Computed values

Within PBE+D3(BJ), hexagonal InGaSe2 (P-6m2) is found to have a density of 5.320 g/cm³, an average nearest-neighbour interatomic distance of 2.557 Å, an a-axis lattice constant of 3.899 Å, a cell length c of 16.24 Å and a ⟨d⟩ from the Se site to its 3 NNs of 2.573 Å.
Mg2ZnO3 (Immm) (-2% biaxial strain in the (010) plane) was studied in HSE06@PBE, where its theoretical direct band gap equals 5.107 eV.
Within PET-OMAD-S (machine-learned potential), 2H-SiGe (+2.4% biaxial strain in the (11-20) plane) is found to have a lowest zone-centre optic mode frequency (negative when imaginary) of 75.34 1/cm.
Within PET-OMat-S (machine-learned potential), RhCo (P-6m2) is found to have a C44 of 90.15 GPa, a νH of 0.196, an aggregate compressional wave velocity VP of 5.191 km s⁻¹, a polycrystalline shear wave velocity of 3.191 km s⁻¹ and a Debye temperature ΘD from the average sound velocity of 449.2 K.
Within revTPSS, trigonal Pb2CGe (P3m1) is found to have a density of states within about 0.2 eV of the Fermi energy of 0.393 states/eV per atom.
Within DFT (PBE), orthorhombic FeRh3AsP2 (Pnma) is found to have an a-axis lattice constant of 11.55 Å, a unit-cell edge length b of 3.358 Å and a cell length c of 10.12 Å.
In experiments on GeS0.25Se0.75 (alloy, Pnma), the band gap is 1.27 eV (nanostructure, diffuse reflectance). Within HSE06@PBE, monoclinic Ge4SSe3 (Cc) is found to have a theoretical energy band gap of 1.43 eV.
B2 ScCd (Pm-3m) was studied in SCAN, where its density of states within about 0.2 eV of the Fermi energy equals 0.725 states/eV per atom and its average Fermi velocity equals 4.691 10⁵ m/s.
WMoO5 (Amm2) (+3.6% biaxial strain in the (001) plane) was studied in r2SCAN meta-GGA, where its cell volume per atom equals 13.9 Å³ per atom.
Within r2SCAN meta-GGA, orthorhombic Ta3Al5 (Pmmm) is found to have a longest center-to-vertex distance in the Al coordination polyhedron of 2.994 Å.
Within r2SCAN meta-GGA, trigonal CdZnSSe (P3m1) is found to have an electron effective mass of 0.14 m₀.
Pb2Si2CGe3 (Amm2) was studied in DFT (PBEsol), where its density equals 6.403 g/cm³, its average nearest-neighbour interatomic distance equals 2.241 Å, its a-axis lattice constant equals 3.945 Å, its unit-cell edge length b equals 6.911 Å, its cell length c equals 13.33 Å and its mean first-shell distance ⟨R⟩ for the Pb site equals 2.697 Å.